* 2H-copper aluminum oxide [P63/mmc, no. 194], +1.6% uniaxial strain parallel to [11-20]: G0W0+BSE refractive index at 589 nm with excitons 2.627
* CsPdC2N2Br [I4/mmm], at 2 GPa: r²SCAN0 computed band gap 3.49 eV
* Cd4S3Se [Pm, no. 6], shear strain of +1.5% between the [100] and [001] directions: DFT-HSE06 computed smallest direct gap 1.915 eV, hole mass (harmonic mean over directions) 0.422 m_e, energy relative to the unstrained cell 0.288 meV/atom, shear stress 0.234 GPa
* palladium chromium telluride (Pd2CrTe4) [C2/m, no. 12], parallel spin configuration: DFT-r2SCAN (remark: doubtful) net moment 0.41 μB per atom
* Co4AsP3Se4 [Cm, no. 8], constrained to the Co4AsP3S4 lattice: DFT-PBEsol density of states within about 0.4 eV of the Fermi level 0.141 states/eV per atom
* C11H7N [P21, no. 4], at 1.5 GPa: HSE06+D3 volume 9.2 Å³ per atom [expt.: C11H7N (P21) at ambient pressure: volume = 10.20 Å³/atom (100 K, diffraction)]
* magnesium cadmium zinc sulfide (Mg2CdZn2S5) [I-4m2, no. 119]: DFT-PBEsol lowest optical phonon at the zone centre (negative if imaginary) 46.24 cm⁻¹
* strontium zirconium oxide (Sr4Zr3O10) [I4/mmm, no. 139], -1% uniaxial strain parallel to [110]: DFT-HSE06 computed band gap 4.79 eV
* Ir2Co5 intermetallic [R-3m, no. 166], biaxial ε∥ = +2.25%, (0001) plane: DFT-PBEsol net moment 1.26 μB per atom
* platinum aluminum germanide (Pt5AlGe) [P4/mmm, no. 123]: DFT-r2SCAN energy of formation -0.60 eV per atom
* Hf3Ta2SbN6 [P3m1, no. 156], constrained to the Hf3Ta2WN6 lattice: SOGGA density of states within about 0.4 eV of the Fermi level 0.267 states/eV per atom
* ruthenium cobalt silicide (Ru2Co3Si10) [R-3m, no. 166], at 2.5 GPa: DFT-PBEsol density of states within about 0.4 eV of the Fermi level 0.388 states/eV per atom
* NpIn3 intermetallic [Pm-3m, no. 221]: DFT (LDA) net moment 0.00 μB per atom
* Ag4WO5 [I4/m]: DFT-r2SCAN volume 13.8 Å³ per atom
* B4NP2As [P3m1, no. 156], at 7.5 GPa: optB88-vdW volume 10.5 Å³ per atom
* Zr3TiO8 [P-43m], at 7.5 GPa: DFT-HSE06 lattice constant a 5.012 Å, density 5.928 g/cm³, mean distance to the nearest neighbour 1.980 Å, shortest distance from O to its first shell of neighbours 1.843 Å, longest distance from O to its first shell of neighbours 2.078 Å, change in volume -2.991 %
* Pt2PdNi4 [C2/m], spins ferromagnetic: DFT-PBEsol volume 12.5 Å³ per atom
* cesium potassium indium fluoride (CsKIn2F6) [R3, no. 146], biaxial ε∥ = +2.4%, (10-10) plane: DFT-r2SCAN volume 19.8 Å³ per atom
* La3Mg4Tb intermetallic [P4/mmm, no. 123]: SevenNet-l3i5 (machine-learned potential) shear modulus (Hill average) 10.06 GPa, Young's modulus (Hill average) 27.68 GPa, elastic constant C11 40.80 GPa, elastic constant C12 35.31 GPa, elastic constant C13 35.02 GPa, elastic constant C33 42.54 GPa
* CrRh2 [I4/mmm]: AM05 volume 12.7 Å³ per atom
* NaAgIn2Se4 [Aem2]: DFT-r2SCAN mean electron mass 0.14 electron masses
* zinc cadmium oxide (Zn2CdO3) [Cmc21, no. 36]: DFT-r2SCAN mean electron mass 0.13 electron masses
* sodium mercury fluoride (Na2HgF6) [Fm-3m, no. 225]: DFT-r2SCAN volume 14.1 Å³ per atom
* RuPtCoAl3 intermetallic [P4mm, no. 99], +3% biaxial strain in (001), no Poisson relaxation: DFT-PBEsol net moment 0.05 μB per atom